Simulation summary

Task: estimate the revPBE result for an atomically thin sheet of ZrTe₂ (under an in-plane biaxial strain of +1.5%) (remark: without LO-TO splitting).
Answer: highest zone-center phonon 201 cm-1

Q: What does rigid-ion Morse (force field) give for cuprite (Cu₂O) (+3% strain applied along the [111] axis) (remark: without LO-TO splitting)?
A: The highest zone-center phonon is 702 cm-1.
When unstrained Cu2O (Pn-3m) is measured, the highest zone-centre phonon is 79 meV (Γ4- (Γ15-) mode).

Task: estimate the r2SCAN meta-GGA result for zinc-blende InAs (No. 216) (remark: without LO-TO splitting).
Answer: highest zone-center phonon 210 cm-1
Experiment gives InAs (F-43m) a highest zone-centre phonon of 217.4 cm⁻¹ (zincblende, 300 K, polarized micro-Raman).

Task: estimate the DFT (PBE) result for Al3NP2 (P3m1) (remark: without LO-TO splitting).
Answer: highest zone-center phonon 655 cm-1